We ran GGA-PBEsol on NaSrHgBi (space group F-43m) (-1.5% biaxial strain in the (001) plane) and found that its elastic strain energy is 2.839 meV/atom and its average in-plane normal stress (+ tensile, − compressive) is -0.974 GPa.
When Y4AuZn (space group P4/mmm) is calculated with MACE-MPA-0 (machine-learned potential), the elastic stiffness constant C44 is 31.35 GPa, the Poisson's ratio (Hill) is 0.292, the polycrystalline longitudinal elastic wave velocity vl is 3.684 km s⁻¹, the transverse wave speed cT in a polycrystalline solid is 1.995 km s⁻¹ and the Debye characteristic temperature from elastic data is 221.2 K.
We ran optB86b-vdW on wurtzite indium phosphide (space group P6₃mc) ([0001]–[1-100] shear strain: +2.25%) and found that its computed minimum direct energy gap is 0.560 eV. Experiment gives InP (P63mc) a band gap of 1.42 eV (nanostructure, 300 K, photoluminescence).
We ran SevenNet-l3i5 (machine-learned potential) on MgLa₂Co₂ (space group Cmmm) and found that its compression modulus is 44 GPa.
When CsRbCa₂Sb₂ (space group P4mm) (lattice fixed to that of CsRbCa₂Bi₂) is calculated with r²SCAN (remark: doubtful), the harmonic average of the effective mass of holes over crystal directions is 2.639 m_e.
We ran MACE-MPA-0 (machine-learned potential) on Pd8Al (space group I4/mmm) and found that its lowest zone-center optical phonon frequency (negative if imaginary) is 91.86 1/cm.
We ran HSE06+D3(BJ) on C18H8N4Te2 (space group C2/m) (+2% biaxial strain in the (001) plane, other dimensions held) and found that its average DOS within approximately ±0.4 eV of the Fermi level is 0.069 states/eV per atom.
When SrCaMg₂Zn₂Ge₄ (space group C222) (+1% uniaxial deformation along [001]) is calculated with GGA-PBEsol, the V/N is 20.9 Å3/atom.
When Nb₂Co₇ (space group C2/m) is calculated with r²SCAN (remark: doubtful: it includes the strain energy of another functional's geometry), the E_f is -0.03 eV per atom.
We ran GGA-PBEsol on ZrNi₂Si₃ (space group I4/mmm) and found that its average DOS within approximately ±0.4 eV of the Fermi level is 0.377 states/eV per atom.
When Ca₂Ir₄ZnSn₃ (space group P-4m2) is calculated with r²SCAN, the calculated density is 10.26 g/cm^3, the mean distance to the closest neighbouring atom is 2.738 Å, the a-axis length is 4.320 Å, the c-axis lattice parameter is 11.02 Å and the d_avg (Sn site to first-shell neighbours) is 2.606 Å.
When Mg₂Pb₃Se₃S₂ (space group Imm2) is calculated with GGA-PBEsol, the harmonic average of the effective mass of holes over crystal directions is 0.292 m_e.
When MgSn₂Sb₂ (space group R-3m) (lattice fixed to that of MgSn₂As₂) is calculated with HSE, the computed energy gap is 0.00 eV.
We ran EAM (force field) on WPt5Pd2 (space group Fmmm) and found that its V/N is 15.3 Å3/atom.
When W₂Si₃Ge (space group Amm2) (+2.4% uniaxial deformation along [100]) is calculated with BLYP, the average DOS within approximately ±0.2 eV of the Fermi level is 0.106 states/eV per atom.
We ran PBEsol+U on BaMnOsO6 (space group P312) (-4.5% biaxial strain in the (0001) plane) and found that its maximum atom-resolved spin moment is 2.950 μB.